compound & space group & case & method & remark & result & expt. \\
\hline
Ba$_{2}$MoO$_{6}$Ti & Fm$\bar{3}$m & $\mathrm{V_{Ti}}$ (q = 0), 40-atom cell & DFT (r2SCAN) & doubtful & N(E) within ~0.4 eV of E$_{F}$ 0.188 states/eV per atom & - \\
InSb-IV & Cmcm & $\mathrm{Ge_{Sb}}$ (6-fold site), 1 in 12 & DFT (LDA) & doubtful: it includes the strain energy of another functional's geometry & substitutional energy 0.63 eV & - \\
Ti2Rh & I4/mmm & Ta substituting for Rh, 1 in 9 & hybrid DFT (HSE06) & - & N(E) within ~0.4 eV of E$_{F}$ 0.617 states/eV per atom & - \\
Ba2CoWO6 & Fm-3m & - & WC & - & atomic volume 13.0 Å³ per atom & volume = 13.33 Å³/atom (diffraction) \\
Ca5LaN4 & C2/m & (100) surface, 7.6 Å film & DFT (LDA) & - & WF 3.17 eV & - \\
Br$_{5}$K$_{2}$Li$_{3}$ & C2/m & $\mathrm{V_{Br}}$ (q = 0) (site 3 of 3), 30-atom cell & hybrid DFT (HSE06) & doubtful: the cell's symmetry or starting geometry may have kept it from a lower structure & computed widest band gap in the vicinity of the Fermi level 4.606 eV; computed electronic gap between occupied and empty levels 0.430 eV; total spin moment per cell 1 Bohr magnetons; maximum local spin moment 0.030 Bohr magnetons & - \\
Ni$_{5}$Ti & F$\bar{4}$3m & - & EAM (force field) & - & Poisson's ratio (Voigt–Reuss–Hill average) 0.302; polycrystalline longitudinal sound velocity 5.268 km s⁻¹; shear sound speed (polycrystalline) 2.805 km s⁻¹; Debye temperature from elastic constants 405.4 K & - \\
AgLaSSrTe$_{2}$(0 1 0) surface & Cmcm & 21.6 Å film & DFT (PBEsol) & - & ionization potential (IP) 3.74 eV & - \\
BrCa$_{2}$ClFH & I2$_{1}$2$_{1}$2$_{1}$ & - & optB88-vdW & - & ΔH$_{mix}$ relative to Ca$_{2}$HFBr$_{2}$ (P$\bar{4}$m2) and Ca$_{2}$HFCl$_{2}$ (P$\bar{4}$m2) 10.21 meV per atom; isotropic shear modulus μ (Hill approximation) 20.41 GPa; E$_{VRH}$ 51.07 GPa; highest zone-center phonon frequency of the computed cell 994.8 cm⁻¹; Poisson's ratio (Voigt–Reuss–Hill average) 0.251 & - \\
Ag$_{5}$Ca$_{2}$Zn$_{5}$ & Pmmm & $\mathrm{Y_{Ca}}$ (next to 10 Ag and 8 Zn), 1 in 4 & vdW-DF-C09 & doubtful: it includes the strain energy of another functional's geometry & substitutional energy -0.16 eV & - \\
Cl$_{6}$MgMn$_{2}$ & C2/m & - & r²SCAN+rVV10 & not the ground state; doubtful & hole effective mass (harmonic mean over directions) 2.700 m₀ & - \\
Pt$_{2}$Se$_{8}$SnTa & Pm & isolated sheet, 1 layer & DFT (r2SCAN) & - & WF 5.07 eV & - \\
WMoTe4 & Pmn21 & sheet, 1 layer & optB88-vdW & - & N(E) within ~0.2 eV of E$_{F}$ 0.161 states/eV per atom & - \\
PtRh$_{2}$(1 0 0) surface & Pnma & 5.4 Å film & DFT (PBEsol) & - & γ$_{surf}$ 2.77 J/m^2 & - \\
Zr3Pt3ZnAl2 & - & (010) film, about 12 Å thick ({10-10} on the underlying hexagonal axes), with Pd for the outermost Pt & DFT (PBEsol) & - & average distance from each atom to its closest neighbor 2.638 angstrom; vertical distance between the top and bottom atoms 10.48 angstrom; substituent–host nearest-neighbor distance in the film 2.622 angstrom & - \\
CaGe$_{2}$Zn$_{3}$(1 0 0) surface & C2/m & 7.2 Å film & HSE12s & - & WF 3.71 eV & - \\